Computed values

r²SCAN+rVV10 gives ilmenite-type KSbO3 a volume per atom of 15.2 Å³ per atom. In experiments on it, the volume is 15.11 Å³/atom (diffraction).
r²SCAN+rVV10 gives NaSi2(AsO4)3 (R-3) a volume per atom of 11.4 Å³ per atom.
DFT (LDA) gives trigonal IrPd11Au4Sn10Sb6 (P-3m1) a volume per atom of 19.9 Å³ per atom.
DFT-PBEsol gives tetragonal KPd4CdB2 (I-42m) a volume per atom of 19.3 Å³ per atom.
DFT-r2SCAN predicts that cubic MgVRuIr (F-43m) has a volume per atom of 13.8 Å³ per atom.
r²SCAN+rVV10 predicts that tetragonal KCa13Sb7 (P4/nmm) has a volume per atom of 32.0 Å³ per atom.
r²SCANh gives tetragonal K8Ta7MoO23N (P4mm) a volume per atom of 12.7 Å³ per atom.
DFT-r2SCAN predicts that rhombohedral Cs2Zr9C6Bi2Te2 (R-3) has a volume per atom of 22.4 Å³ per atom.